Calculated properties

When the (1 0 1) tetragonal TiH2 surface (5.1 Å thin film) is calculated with LDA, the work function is 4.53 eV.

When the (0 0 1) W2MoSiGe5 surface (C2, No. 5) (6.7 Å thin film) is calculated with PBE0, the work function is 4.31 eV.

When LaCoSi (P4/nmm) is measured, the work function is 2.7 eV. When the (1 0 0) LaCoSi surface (P4/nmm, No. 129) (8.0 Å thin film) is calculated with optB86b-vdW, the work function is 3.18 eV.

When the (1 1 0) LaB5P surface (P4mm, No. 99) (11.9 Å thin film) is calculated with revPBE (remark: doubtful: the cells may differ in a second way, such as a distortion that only some of them made, so their differences needn't come from the stated change), the work function is 3.74 eV.

We ran LDA on the (1 1 0) L10 MnGa surface (7.6 Å thin film) and found that its work function is 4.73 eV.

In the lab, RuO2 (tetragonal, P42/mnm) shows a work function of 5.2 eV. When the (0 0 1) rutile-type RuO2 surface (7.7 Å thin film) is calculated with PBEsol, the work function is 4.36 eV.

When a two-dimensional crystal of VSSe (P3m1, No. 156) (number of layers: 1) is calculated with PBE+D3(BJ) (remark: doubtful), the work function is 5.44 eV.

We ran PBE+D3(BJ) on the (1 1 0) LiZn surface (Pm-3m, No. 221) (6.4 Å thin film) and found that its work function is 3.61 eV.

We ran rSCAN on the (1 1 0) NbP surface (I4_1md, No. 109) (5.9 Å thin film) and found that its work function is 3.87 eV.

We ran optB88-vdW on the (1 1 1) W3Ni surface (Pm-3m, No. 221) (8.9 Å thin film) and found that its work function is 5.25 eV.

We ran LDA on the (100) surface of YAlGe (Cmcm) (8.1 Å film) and found that its work function is 3.74 eV.

When the (0 0 1) ordered In0.5Ga0.5Bi surface (P-4m2, No. 115) (9.6 Å thin film) is calculated with vdW-DF-cx, the work function is 4.49 eV.